312 MAX phase Ti<sub>3</sub>C<sub>2</sub>Ge, -1% [1-100] uniaxial strain by DFT-PBEsol → lattice constant a 3.045 Å, lattice constant c 17.76 Å, density 5.561 g/cm³, mean distance to the nearest neighbour 2.192 Å, shortest distance from Ti to its first shell of neighbours 2.066 Å, longest distance from Ti to its first shell of neighbours 2.178 Å [experimental value: unstrained Ti3C2Ge (P63/mmc): density = 5.55 g/cm³; unstrained Ti3C2Ge (Ti3SiC2 type, P63/mmc): a = 3.077, c = 17.76 Å]
In<sub>5</sub>Sb<sub>3</sub>As<sub>2</sub> [I-4m2], under biaxial strain of -1.5% in the (001) plane by DFT-PBE → lattice constant a 4.516 Å, lattice constant c 32.58 Å, density 5.445 g/cm³, mean distance to the nearest neighbour 2.761 Å, shortest distance from Sb to its first shell of neighbours 2.834 Å, longest distance from Sb to its first shell of neighbours 2.836 Å
bcc tantalum by DFT-PBEsol → lattice constant a 3.282 Å, density 17.00 g/cm³, mean distance to the nearest neighbour 2.843 Å [experimental value: a = 3.31 Å (bcc), density = 16600 kg/m³ (at STP)]
LiVNBr [P-6m2], at 6 GPa by PBE+D3(BJ) → lattice constant a 2.975 Å, lattice constant c 12.04 Å, density 5.464 g/cm³, mean distance to the nearest neighbour 2.167 Å, shortest distance from V to its first shell of neighbours 2.079 Å, longest distance from V to its first shell of neighbours 2.496 Å
ZrTiV<sub>2</sub>O<sub>8</sub> [C222], -1.5% [100] uniaxial strain by DFT-PBEsol → lattice constant a 5.275 Å, lattice constant b 9.807 Å, lattice constant c 5.402 Å, density 4.384 g/cm³, mean distance to the nearest neighbour 1.912 Å, shortest distance from V to its first shell of neighbours 1.904 Å
Sb<sub>2</sub>Se<sub>2</sub>Te [R3m], under biaxial strain of +2% in the (0001) plane by PBE+D3(BJ) → lattice constant a 4.190 Å, lattice constant c 27.97 Å, density 6.199 g/cm³, mean distance to the nearest neighbour 2.927 Å, shortest distance from Se to its first shell of neighbours 2.844 Å, longest distance from Se to its first shell of neighbours 3.024 Å [experimental value: unstrained Sb2Se2Te (R3m): a = 4.112, c = 29.495 Å (diffraction)]
HfNbSe<sub>4</sub>, 2D form, +0.5% in-plane uniaxial strain perpendicular to the shortest lattice vector by DFT-PBEsol → lattice constant a 3.544 Å, lattice constant b 6.205 Å, mean distance to the nearest neighbour 2.609 Å, height between the outermost atoms 3.261 Å, shortest distance from Nb to its first shell of neighbours 2.603 Å, longest distance from Nb to its first shell of neighbours 2.604 Å
ScN [P63/mmc], +1.5% biaxial strain in the (0001) plane by DFT (LDA) → lattice constant a 3.715 Å, lattice constant c 4.386 Å, density 3.736 g/cm³, mean distance to the nearest neighbour 2.145 Å, shortest distance from Sc to its first shell of neighbours 2.145 Å, longest distance from Sc to its first shell of neighbours 2.193 Å [experimental value: unstrained ScN (cubic, Fm-3m): density = 4.21 g/cm³ (theoretical density)]
Sr<sub>2</sub>CeWS<sub>6</sub> [P4/mmm] by DFT-PBEsol → lattice constant a 4.962 Å, lattice constant c 9.921 Å, density 4.701 g/cm³, mean distance to the nearest neighbour 2.634 Å, shortest distance from W to its first shell of neighbours 2.349 Å, longest distance from W to its first shell of neighbours 2.481 Å
K<sub>2</sub>NiAs<sub>2</sub> [Cmcm] by DFT-PBE → lattice constant a 6.668 Å, lattice constant b 14.13 Å, lattice constant c 5.808 Å, density 3.481 g/cm³, mean distance to the nearest neighbour 2.757 Å [experimental value: a = 6.606, b = 13.867, c = 5.745 Å (diffraction, on the paper's own axes)]
Sr2InVO6 [Fm-3m] by DFT-PBEsol → lattice constant a 7.949 Å, density 5.778 g/cm³, mean distance to the nearest neighbour 2.079 Å
Ga<sub>2</sub>ScN<sub>3</sub> [P6<sub>3</sub>mc], +0.8% [11-20] uniaxial strain by DFT-PBE → lattice constant a 3.317 Å, lattice constant c 15.98 Å, density 4.912 g/cm³, mean distance to the nearest neighbour 1.993 Å, shortest distance from Ga to its first shell of neighbours 1.966 Å, longest distance from Ga to its first shell of neighbours 2.017 Å
Mo2C [Pbcn], +3% uniaxial strain along [100] by DFT-PBE → lattice constant a 4.890 Å, lattice constant b 5.994 Å, lattice constant c 5.163 Å, density 8.951 g/cm³, mean distance to the nearest neighbour 2.107 Å, shortest distance from Mo to its first shell of neighbours 2.107 Å [experimental value: Mo2C (orthorhombic beta phase, Pbcn): a = 4.733, b = 6.029, c = 5.205 Å (300 K, Pbcn setting, powder XRD, on the paper's own axes); unstrained Mo2C (β, orthorhombic, Pbcn): density = 9.18 g/cm³]
AlB2-type scandium diboride, at 3 GPa by DFT-PBE → lattice constant a 3.130 Å, lattice constant c 3.506 Å, density 3.717 g/cm³, mean distance to the nearest neighbour 2.044 Å, shortest distance from Sc to its first shell of neighbours 2.518 Å, longest distance from Sc to its first shell of neighbours 2.518 Å [experimental value: ScB2 (hexagonal, P6/mmm) at ambient pressure: a = 3.146, c = 3.518 Å, density = 3.67 g/cm³ (theoretical density)]
SnCSi<sub>2</sub>O<sub>8</sub> [P3m1] by DFT-PBEsol → lattice constant a 5.279 Å, lattice constant c 8.689 Å, density 2.493 g/cm³, mean distance to the nearest neighbour 1.533 Å
W<sub>5</sub>Ge<sub>3</sub> [P6<sub>3</sub>/mcm], under biaxial strain of +1.5% in the (0001) plane by DFT-PBEsol → lattice constant a 7.475 Å, lattice constant c 5.087 Å, density 15.34 g/cm³, mean distance to the nearest neighbour 2.565 Å, shortest distance from W to its first shell of neighbours 2.544 Å, longest distance from W to its first shell of neighbours 3.243 Å
InAl<sub>3</sub>N<sub>4</sub> [P3m1], at 8 GPa by DFT-PBEsol → lattice constant a 3.162 Å, lattice constant c 10.33 Å, density 4.677 g/cm³, mean distance to the nearest neighbour 1.890 Å, shortest distance from N to its first shell of neighbours 1.849 Å, longest distance from N to its first shell of neighbours 2.150 Å
Li<sub>4</sub>Ni<sub>3</sub>AlO<sub>8</sub> [R-3m] by PBE+U → lattice constant a 2.875 Å, lattice constant c 57.63 Å
MoSSe, 2D form by DFT (r2SCAN) → lattice constant a 3.250 Å, mean distance to the nearest neighbour 2.451 Å, height between the outermost atoms 3.206 Å
Si<sub>5</sub>CGe<sub>4</sub> [R3m], +2% [1-100] uniaxial strain by DFT (r2SCAN) → lattice constant a 3.826 Å, lattice constant c 46.43 Å, density 3.800 g/cm³, mean distance to the nearest neighbour 2.267 Å, shortest distance from C to its first shell of neighbours 2.015 Å, longest distance from C to its first shell of neighbours 2.347 Å
CoCu3Al3 [R3m] by DFT-PBEsol → lattice constant a 2.693 Å, lattice constant c 42.18 Å, density 6.213 g/cm³, mean distance to the nearest neighbour 2.507 Å, shortest distance from Cu to its first shell of neighbours 2.539 Å, longest distance from Cu to its first shell of neighbours 2.693 Å
Pd<sub>3</sub>Ni<sub>4</sub>Ge<sub>4</sub>Si [I4mm], under biaxial strain of +2% in the (001) plane by DFT (r2SCAN) → lattice constant a 5.378 Å, lattice constant c 11.66 Å, density 8.595 g/cm³, mean distance to the nearest neighbour 2.412 Å, shortest distance from Pd to its first shell of neighbours 2.389 Å, longest distance from Pd to its first shell of neighbours 2.747 Å
ScHS2 [Cmc21] by PBE+D3(BJ) → lattice constant a 3.719 Å, lattice constant b 15.98 Å, lattice constant c 5.085 Å, density 2.420 g/cm³, mean distance to the nearest neighbour 1.948 Å, shortest distance from S to its first shell of neighbours 1.366 Å
HfMoS<sub>3</sub>Te [P3m1], under biaxial strain of +1% in the (0001) plane by rev-vdW-DF2 → lattice constant a 3.473 Å, lattice constant c 12.47 Å, density 6.354 g/cm³, mean distance to the nearest neighbour 2.549 Å, shortest distance from Hf to its first shell of neighbours 2.541 Å, longest distance from Hf to its first shell of neighbours 2.560 Å